Simulation summary

With PBEsol+SOC, we obtain for Fe2Au3Ge in P6_3/mmc a calculated E_gap of 0.00 eV.
With hybrid DFT (HSE06), we obtain for Ba4Hf3S10 in I4/mmm (+1.2% shear strain between [100] and [001]) a calculated E_gap of 1.42 eV.
Calculations on MgZn3Se2Te2 in Cmm2 with evGW0@r²SCAN yield a calculated E_gap of 2.47 eV.
With DSH, we obtain for Na2LiWO3Br3 in R3 a calculated E_gap of 5.06 eV.
Calculations on Mg2GeTe4 in I-42m (in the unit cell of Mg2SiTe4) with GW (G0W0@PBE) yield a calculated E_gap of 1.97 eV.
Calculations on Hg2Mg4SeTe5 in P3m1 with hybrid DFT (HSE06) yield a calculated E_gap of 0.98 eV.
In experiments on unstrained TiO2 (anatase, I41/amd), the band gap is 3.26 eV. Calculations on baddeleyite-type titanium dioxide in P2_1/c (in the unit cell of VO2) with hybrid DFT (HSE06) yield a calculated E_gap of 3.60 eV.
Calculations on PbMgS2 in P3m1 (at 8 GPa) with HSE06@PBE yield a calculated E_gap of 1.40 eV.
Calculations on Ru4Co in Immm with DFT (r2SCAN) yield a calculated E_gap of 0.00 eV.
Calculations on K2TeBrCl5 in I4mm (-1.2% [100] uniaxial strain) with hybrid DFT (HSE06) yield a calculated E_gap of 3.14 eV.
With HSE06+D3(BJ), we obtain for YSe5 in Cmcm a calculated E_gap of 0.00 eV.
Calculations on SiMnSe4 in C2/m ((100) biaxial strain, ε = -1%) with rVV10 yield a calculated E_gap of 0.00 eV.
With hybrid DFT (HSE06), we obtain for Ba3SrW2O6F8 in P1 a calculated E_gap of 5.29 eV.
Calculations on Cu4ZnCdSn2S8 in C2 ((001) biaxial strain, ε = -2%) with hybrid DFT (HSE06) yield a calculated E_gap of 1.40 eV.
With r²SCAN+D3(BJ), we obtain for C13H16Ru in P-1 (at 8 gigapascals) a calculated E_gap of 3.31 eV.
With PBEsol+DMFT, we obtain for Ni3Te4 in R-3m (at 10 gigapascals) a calculated E_gap of 0.00 eV.
When unstrained As (grey amorphous) is measured, the band gap is 1.2 eV (300 K). With HSE06+D3(BJ), we obtain for gray As in R-3m (+4.5% uniaxial strain along [11-20]) a calculated E_gap of 0.00 eV.
With DFT (PBEsol), we obtain for L12 TiPd3 in Pm-3m a calculated E_gap of 0.00 eV.
Calculations on scandium monotelluride (ScTe) in P6_3/mmc (under biaxial strain of +2% in the (0001) plane, other dimensions fixed) with GAM yield a calculated E_gap of 0.00 eV.
Calculations on La2CuIrAs2O2 in P-4m2 with DFT (PBEsol) yield a calculated E_gap of 0.00 eV.
With r²SCAN+D3(BJ), we obtain for AlInSi2O6 in P312 a calculated E_gap of 0.42 eV.
Calculations on RbLiCuAs in P2_1/m ((001) biaxial strain, ε = +2%) with GLLB-SC yield a calculated E_gap of 1.74 eV.
Measurements on CH6BF4N3 (R3m) at ambient pressure find an optical gap of 6.42 eV (UV transmission cut-off edge). Calculations on CH6BF4N3 in R3m (at 2 GPa) with HSE06+D3 yield a calculated E_gap of 7.39 eV.
Calculations on NaCu3Se2 in R-3m with hybrid DFT (HSE06) yield a calculated E_gap of 0.84 eV.
With MVS, we obtain for Cr4PdAlS8 in F-43m (spins parallel) a calculated E_gap of 0.00 eV.
With DFT (PBEsol), we obtain for NbW2Mo4 in I4mm a calculated E_gap of 0.00 eV.
Calculations on Cs4CdZnSn2 in C2/m with revM06 yield a calculated E_gap of 2.00 eV.
With GW (G0W0@HSE06), we obtain for KTlO in C2/m a calculated E_gap of 2.40 eV.
Calculations on Hf2TiSe3Te3 in P3m1 with MS1 yield a calculated E_gap of 0.00 eV.
Calculations on C6H2F4O2 in P2_1/c ((010) biaxial strain, ε = +3%) with r²SCAN+D3(BJ) yield a calculated E_gap of 3.30 eV.
In the lab, unstrained HfO2 (phase not stated) shows a band gap of 5.5 eV. Calculations on hafnium oxide (HfO2) in P4_2/nmc (-1.6% [110] uniaxial strain) with HSE12 yield a calculated E_gap of 6.82 eV.
Calculations on NaH6PO6 in P212121 (at 5 GPa) with DFT (LDA) yield a calculated E_gap of 5.67 eV.